Computed values

formula	space group	case	lab value	functional	cell volume per atom [A^3/atom]
antiperovskite Mn4N	Pm-3m	+0.5% uniaxial strain along [001]	unstrained Mn4N (Pm-3m): volume 11.57 Å³/atom (diffraction)	PET-OMat-S (machine-learned potential)	10.6
TaVCrRu	P4mm	-	-	r2SCAN meta-GGA	14.0
Rb₂Au₂SeS	Amm2	-	-	DFT-LDA	28.1
Ga₅Al₂P₃Sb₄	R3m	under an applied pressure of 4.5 GPa	-	GAM	24.6
YHBr₂	P6₃/mmc	biaxially strained by +2.4% in the (0001) plane	-	rVV10	23.1
TiV2C2	R-3m	-	-	OFR2	10.5
InAl₂NP₂	P3m1	under an applied pressure of 16 GPa	-	DFT (PBEsol)	16.3
Ga₂AlIn₅N₈	P1	-	-	BEEF-vdW	14.3
GaAlAsSb	Pmm2	biaxially strained by -0.5% in the (001) plane	-	LAK	27.0
PbSn4Te5	R-3m	-	-	DFT-LDA	30.7
ordered Ga₀.₅Al₀.₅N	P4̄m2	-	-	PET-MAD-S 1.6+D3(BJ) (machine-learned potential)	10.8
BaSrPdAg	Amm2	-	-	r2SCAN+SOC	31.3
BN	F-43m	+1.2% uniaxial strain along [001]	unstrained BN (F-43m): volume 5.91 Å³/atom (diffraction)	HSE06 hybrid DFT	5.9
Ta₂W₃	R3̄m	-	-	DFT-LDA	16.1
Ba₂LaNbO₆	R3̄	biaxially strained by -1.6% in the (0001) plane	unstrained Ba2LaNbO6 (C2/m): volume 16.10 Å³/atom (diffraction)	r2SCAN meta-GGA	16.0
MgAl₂SnO₆	R3	biaxially strained by +1.5% in the (0001) plane	-	rigid-ion Morse (force field)	10.0